First-principles data

[rev-vdW-DF2] Sr3Bi2Se6 (strontium bismuth selenide) [R-3m, rhombohedral], +1.2% uniaxial strain along [1-100]: volume = 29.9 Å³/atom
[optB86b-vdW] Hf2N2Se [Immm, orthorhombic]: volume = 17.4 Å³/atom
[PET-MAD-S 1.6 (machine-learned potential)] Pb2HFBr2 [P-4m2, tetragonal] (remark: doubtful: it relaxed to a cell whose proportions differ from the given one's by over 8%): volume = 22.2 Å³/atom
[rVV10] C6H8Br2N2Ni [P2/c, monoclinic]: volume = 11.9 Å³/atom
[DFT (PBEsol)] HfMoN2 [P-6m2], -2.25% biaxial strain in the (10-10) plane: volume = 10.6 Å³/atom
[PET-OMAD-S (machine-learned potential)] Zr4Pt7Ge6 (zirconium platinum germanide) [Im-3m, cubic], at 5 GPa: volume = 16.1 Å³/atom
[DFT (PBEsol)] Ge5S3Te2 [Immm, orthorhombic]: volume = 21.7 Å³/atom
[SevenNet-l3i5 (machine-learned potential)] Mg-La-Co compound MgLa2Co2 [Cmmm, orthorhombic], -1.2% uniaxial strain along [001]: volume = 23.5 Å³/atom
[SevenNet-0 (machine-learned potential)] OsTlBr6 (osmium thallium bromide) [R-3m, rhombohedral], -1.5% uniaxial strain along [11-20]: volume = 35.2 Å³/atom
[PBEsol+D3(BJ)] Al5InNP3As2 [Pm, monoclinic]: volume = 19.8 Å³/atom
[DFT (PBEsol)] Tl3SbBr6 [Fm-3m, cubic]: volume = 38.1 Å³/atom
[PET-OMat-S (machine-learned potential)] Ta-Ag-Cu compound TaAgCu [P4/nmm, tetragonal], -1.5% uniaxial strain along [100]: volume = 15.9 Å³/atom
[SevenNet-0 (machine-learned potential)] In2Ga5As5Sb2 [R3m], at 4 GPa: volume = 25.3 Å³/atom
[r2SCAN-L] AlSiO3 [P-31m, trigonal], +1% biaxial strain in the (0001) plane: volume = 10.9 Å³/atom
[PET-MAD-S 1.6+D3(BJ) (machine-learned potential)] C2N2S2Se [Pnma, orthorhombic], at 1 GPa: volume = 17.9 Å³/atom; vs observed: C2N2S2Se (Pnma) at ambient pressure: volume 20.39 Å³/atom (diffraction)
[r2SCAN+rVV10] ScNi2Pt2Au [Imm2], +0.8% biaxial strain in the (001) plane: volume = 14.9 Å³/atom
[DFT (PBEsol)] MnIr2Zn [Fm-3m] (remark: not the ground state): volume = 13.2 Å³/atom
[DFT (r2SCAN)] Ba2Au4InSi3 (barium gold indium silicide) [P-4m2, tetragonal]: volume = 22.4 Å³/atom
[DFT (PBEsol)] La6As2SbBi3 [C2/m, monoclinic], +2% biaxial strain in the (010) plane: volume = 33.4 Å³/atom
[PET-OMat-S (machine-learned potential)] Ba6Re2N6O [R-3], +0.8% biaxial strain in the (0001) plane: volume = 23.2 Å³/atom
[MACE-MPA-0 (machine-learned potential)] Zr-Ta-V compound ZrTaV6 [Amm2, orthorhombic]: volume = 15.2 Å³/atom
[rigid-ion Morse (force field)] Zn4SnGeO8 [C2/m, monoclinic]: volume = 10.8 Å³/atom
[DFT (PBEsol)] Sc-Ir-Co compound Sc2IrCo [P4/mmm, tetragonal], P4/mmm order with 33% unlike pairs: volume = 15.4 Å³/atom
[Tersoff (force field)] hexagonal-diamond germanium: volume = 22.6 Å³/atom; vs observed: Ge (Fd-3m): volume 22.63 Å³/atom (diffraction)